Calculated properties

| Crystal | Symmetry | Case | expt. | Theory | Remark | Result |
|---|---|---|---|---|---|---|
| B2 NiAl | - | point defect Si_Al, substituted fraction x = 1/16 | - | PBE | - | lattice constant a 2.887 Å; mean distance from the doped site to its 8 nearest neighbours 2.438 Å; change in volume per atom -0.590 % |
| ZrN | - | (10-10)-oriented film, with a thickness of about 8 Å | - | PBE | - | work function 3.4 eV |
| Mg2Pt3O8 | R-3m | (0001) surface, 9.7 Å film | - | PBE | - | electron affinity 5.5 eV |
| AgIn2 | - | (101) film, about 9 Å thick, with Au for the outermost In | - | revPBE+SOC | doubtful | density of states within about 0.2 eV of the Fermi level 0.408 states/eV per atom |
| Sb2SeTe2 | R3m | sheet, 3 layers | bulk Sb2SeTe2 (R-3m): band gap = 0.34 eV (296 K, optical transmission) | PBE+D3(BJ) | - | calculated band gap 0.1 eV |
| rock-salt SrO | Fm-3m | neutral Sr vacancy, 32-atom cell | - | PBE | - | mean outward shift of the defect site's first shell of neighbours 0.198 Å; largest shift of a host atom 0.198 Å |
| Sn5Si9 | Cm | - | - | BLYP | - | density of states within about 0.4 eV of the Fermi level 0.058 states/eV per atom |
| ordered Sc0.5Al0.5N | P4/mmm | - | - | PBE | - | volume 10 Å³/atom |